1. InGaO3 (space group R3m): DFT (PBEsol) ΔEf -1.8 eV per atom
2. CoV2S2Se2 (space group Cm), -0.5% (001) biaxial strain: PET-OMat-S (machine-learned potential) atomic volume 16 Å3/atom
3. Fe2CoGa (space group P4/mmm): revTPSS near-Fermi-level density of states (DOS, window half-width ≈ 0.2 eV) 0.657 states/eV per atom, average vF 2.529 10⁵ m/s, degree of spin polarisation around EF -71.03 %, largest local magnetic moment (spin contribution) 2.484 Bohr magnetons
4. rutile magnesium difluoride (space group P42/mnm), -4.5% strain along the [100] axis, no transverse cell relaxation: WC wavenumber of the lowest-lying optical phonon at the Brillouin zone centre (negative if imaginary) 101.5 cm^-1
5. KTaO3 (space group R-3): PET-MAD-S 1.6+D3(BJ) (machine-learned potential) wavenumber of the lowest-lying optical phonon at the Brillouin zone centre (negative if imaginary) 85.74 cm^-1
6. YLuO3 (space group R-3c): r2SCAN meta-GGA (remark: without LO-TO splitting) highest optical phonon frequency at Γ 662 cm^-1
7. MoZrSe4 (space group P-6m2), +2% (0001) biaxial strain: GFN1-xTB (tight binding) (remark: doubtful: it relaxed to a cell whose proportions differ from the given one's by over 8%) elastic strain energy 7.961 meV/atom, average in-plane stress (tensile positive) 2.807 GPa
8. Li2Mg2NP (space group R3m): DFT (PBEsol) computed minimum direct band gap 0.617 eV
9. SbVC2 (space group R3m): PBE+D3(BJ) wavenumber of the lowest-lying optical phonon at the Brillouin zone centre (negative if imaginary) 93.28 cm^-1
10. 2H-tungsten(IV) selenide, +4.5% (0001) biaxial strain: PBE+D3(BJ) elastic strain energy 52.86 meV/atom, average in-plane stress (tensile positive) 8.893 GPa
11. HfZrSeS3O2, ultrathin sheet, in-plane strain: -1%, biaxial: HSEsol (remark: doubtful) electron affinity 3.7 eV
12. Rb2BrI (space group P4/mmm), with the lattice vectors of Cs2BrI: GW (G₀W₀@LDA) computed bandgap 5.9 eV
13. TiTa2NbC4 (space group R3m), -2% (0001) biaxial strain: DFT (PBEsol) lattice constant a 3.059 Å, lattice parameter c 30.93 Å, density ρ 10.94 g/cc, ⟨dNN⟩ 2.178 Å, shortest Nb–neighbor distance in the first coordination shell 2.196 Å, maximum first-shell bond length around niobium 2.207 Å
14. Cd5S4Te (space group R-3m): DFT (PBEsol) near-Fermi-level density of states (DOS, window half-width ≈ 0.2 eV) 0.137 states/eV per atom
15. GaSb3N4 (space group P-43m): r2SCAN meta-GGA wavenumber of the lowest-lying optical phonon at the Brillouin zone centre (negative if imaginary) -303.9 cm^-1
16. NiIBr, ultrathin sheet: DFT (PBE) computed bandgap 0.5 eV
17. KClF2 (space group R-3m): PET-MAD-S 1.6 (machine-learned potential) atomic volume 17 Å3/atom
18. CsKCdSe2 (space group P-4m2): r2SCAN meta-GGA ΔEf -0.8 eV per atom
19. CoPd2Au2Cu (space group Pm): DFT (PBE) (remark: doubtful) near-Fermi-level density of states (DOS, window half-width ≈ 0.2 eV) 0.864 states/eV per atom
20. Cd5S2Se3 (space group C2/m), +2.25% [100]/[010] shear strain: PBE+D3 near-Fermi-level density of states (DOS, window half-width ≈ 0.2 eV) 0.102 states/eV per atom
21. rutile vanadium(IV) oxide (space group P42/mnm), P21/c starting geometry: DFT (PBEsol) magnetic moment per atom 0.3 μ_B/atom
22. MgZn3O4 (space group P3m1), -1.2% biaxial strain in the (0001) plane: rigid-ion Morse (force field) elastic strain energy 1.935 meV/atom, average in-plane stress (tensile positive) -2.246 GPa
23. Sc2InN3 (space group P-3m1), -1% uniaxial strain along [0001]: DFT (PBE) (remark: doubtful) mh* (harmonic average over directions) 0.407 m_0
24. WMo2SnTe8 (space group Pm), at 4 GPa: rev-vdW-DF2 lattice constant a 6.293 Å, lattice parameter b 3.497 Å, lattice parameter c 13.42 Å, density ρ 8.521 g/cc, ⟨dNN⟩ 2.765 Å, ⟨d⟩ from the Mo site to its 8 NNs 2.774 Å
25. NbN (space group Fm-3m): DFT (PBE) atomic volume 11 Å3/atom [measured: volume = 10.50 Å³/atom (diffraction)]
26. FeRuCo2Ni2 (space group Pm): DFT (PBE) shortest Fe–neighbor distance in the first coordination shell 2.538 Å, maximum first-shell bond length around iron 2.574 Å
27. 4H-SiC (space group P63mc), started as P63mc (form 1): GW (G₀W₀@PBE) computed minimum direct band gap 4.274 eV [measured: SiC (cubic, F-43m): smallest direct gap = 6.0 eV (300 K)]
28. HfTi3O8 (space group P2/m), +1.2% biaxial strain in the (001) plane: GFN1-xTB (tight binding) atomic volume 10 Å3/atom
29. Al4PAs2Sb (space group Cm): DFT (PBE) mh* (harmonic average over directions) 0.247 m_0
30. cubic aluminium phosphide: GW (G₀W₀@PBE) computed minimum direct band gap 4.230 eV [measured: smallest direct gap = 3.62 eV]
31. ZrZnP (space group P-62m): DFT (PBE) density ρ 6.409 g/cc, ⟨dNN⟩ 2.550 Å, lattice constant a 6.734 Å, lattice parameter c 3.713 Å, ⟨d⟩ from the Zn site to its 12 NNs 2.842 Å
32. Ta2Nb4C3N3 (space group P3m1): DFT (PBE) near-Fermi-level density of states (DOS, window half-width ≈ 0.4 eV) 0.392 states/eV per atom